DFT results

crystal, space group, system, functional, remark, result, observed
cubic VCu3, Pm-3m, -, optB88-vdW, -, lowest optical phonon at the zone centre (negative if imaginary) 145.6 cm⁻¹, -
rhombohedral In3Al2N4As, R3m, -, DFT-PBEsol, -, volume 15.6 Å³/atom, -
tetragonal AlNiP, I4/mmm, -, DFT-HSE06, -, theoretical band gap 0.00 eV, -
orthorhombic MgAs2, Pna21, -, DFT-r2SCAN, -, mean electronic relative permittivity 7.824; long-wavelength refractive index (mean over directions) 2.797, -
MgCaO2, R-3m, -1.6% biaxial strain in the (0001) plane, DFT-r2SCAN, -, theoretical smallest direct gap 5.430 eV, -
cinnabar (HgS), -, biaxially strained by -1.6% in the (11-20) plane, HSE06+D3(BJ), -, "theoretical smallest direct gap 2.072 eV; energy relative to the unstrained cell 2.288 meV/atom; mean in-plane stress, positive in tension -1.043 GPa", "unstrained HgS (α (cinnabar, hexagonal), P3121): band gap 2.0 eV"
B20 CoSi, P213, +1.5% uniaxial strain parallel to [111], vdW-DF2, -, theoretical band gap 0.00 eV, -
Zn3CdS4, P63mc, -, PET-OMat-S (machine-learned potential), -, energy of mixing from CdS and ZnS in the P63mc structure 10.61 meV/atom, -
orthorhombic Ti4N3, Cmmm, -2.25% uniaxial strain parallel to [010], GFN1-xTB (tight binding), -, "energy relative to the unstrained cell 2.830 meV/atom; uniaxial stress, positive in tension -2.987 GPa", -
HgZn3S3Te, R3m, +0.8% uniaxial strain along [1-100], DFT-PBEsol, -, "energy relative to the unstrained cell 0.113 meV/atom; uniaxial stress, positive in tension 0.330 GPa", -
rhombohedral Ga3B2NSb4, R3m, -, DFT-PBEsol, -, energy of formation 0.30 eV/atom, -
tetragonal AgNi7, P4/mmm, using the AgCu7 cell parameters, DFT (LDA), -, theoretical band gap 0.00 eV, -
hexagonal Ta3Ti2N5, P-6m2, -, DFT-HSE06, -, density of states within about 0.2 eV of the Fermi level 0.138 states/eV per atom; spin polarisation near the Fermi level -71.88 %; largest spin moment on one atom 0.605 μB, -
CaCu2Zn2, I4/mmm, -, PET-MAD-S 1.6 (machine-learned potential), -, elastic constant C44 32.21 GPa; Poisson's ratio (Hill average) 0.371; longitudinal speed of sound in a polycrystal 4.159 km/s; transverse speed of sound in a polycrystal 1.882 km/s; elastic Debye temperature 244.5 K, -
Ruddlesden–Popper Sr4Ti3O10, -, biaxially strained by -0.5% in the (001) plane, r²SCAN+D3(BJ), -, volume 12.4 Å³/atom, -
orthorhombic LuSbO4, Cmmm, -, DFT (LDA), -, transverse speed of sound in a polycrystal 3.325 km/s; elastic Debye temperature 477.5 K, -
cubic TaCo2Ga, Fm-3m, biaxially strained by -2.4% in the (001) plane, WC, -, theoretical band gap 0.00 eV, -
monoclinic Rb2NaInI4, P2/m, biaxially strained by +0.75% in the (100) plane, DFT-r2SCAN, -, "energy relative to the unstrained cell 0.241 meV/atom; mean in-plane stress, positive in tension 0.115 GPa", -
Ta5Hg, P4/mmm, on the lattice of Zr5Hg, DFT-r2SCAN, -, mean distance to the nearest neighbour 2.927 Å; mean distance from the Ta site to its 12 nearest neighbours 3.104 Å, -
cubic LuCu4In, F-43m, biaxially strained by +1.2% in the (001) plane, OFR2, -, "density of states within about 0.2 eV of the Fermi level 0.110 states/eV per atom; energy relative to the unstrained cell 2.388 meV/atom; mean in-plane stress, positive in tension 2.325 GPa", -
rhombohedral PdNi2Ge4, R-3m, -, DFT-r2SCAN, -, volume 15.2 Å³/atom, -
orthorhombic Zr2NbVN4, Pmm2, -, DFT-HSE06, -, volume 10.7 Å³/atom, -
trigonal Ga7AlS8, P3m1, +1% uniaxial strain parallel to [11-20], r²SCAN+D3(BJ), -, lowest optical phonon at the zone centre (negative if imaginary) 15.34 cm⁻¹, -
monoclinic MgZn3Se4, Pm, -, r²SCAN+D3(BJ)-ATM, -, theoretical band gap 2.12 eV, -
c-Zr3N4, -, -, DFT-r2SCAN, -, lattice constant a 6.776 Å; density 7.039 g/cm³; mean distance to the nearest neighbour 2.215 Å, "a = 6.74 Å (powder), density 7.15 g/cm³ (cubic (c-Zr3N4))"
rhombohedral Ta2W5, R-3m, -, PET-MAD-S 1.6 (machine-learned potential), -, elastic constant C44 101.6 GPa; Poisson's ratio (Hill average) 0.285; longitudinal speed of sound in a polycrystal 4.320 km/s; transverse speed of sound in a polycrystal 2.370 km/s; elastic Debye temperature 309.3 K, -
FeRh5, P2/m, -, DFT-PBEsol, -, density of states within about 0.4 eV of the Fermi level 1.273 states/eV per atom; spin polarisation near the Fermi level 19.58 %; highest zone-centre vibration of the computed cell 269.2 cm⁻¹; largest spin moment on one atom 2.754 μB, -
orthorhombic Sn2Ge3, Imma, -, DFT (LDA), -, energy of formation 0.06 eV/atom, -
tetragonal Li2InGaTe4, I-4, -, DFT (LDA), -, hole mass (harmonic mean over directions) 0.345 m_e, -
hexagonal ZrNiAuAl, P-6m2, -, SevenNet-0 (machine-learned potential), -, lowest optical phonon at the zone centre (negative if imaginary) 62.24 cm⁻¹, -
tetragonal Nb2RuCo, P4/mmm, -, HISS, -, density of states within about 0.2 eV of the Fermi level 0.831 states/eV per atom; mean Fermi velocity 5.474 10⁵ m/s, -
hexagonal PdNiBi, P-62m, -, DFT-r2SCAN, without LO-TO splitting, top optical phonon 247 cm-1, -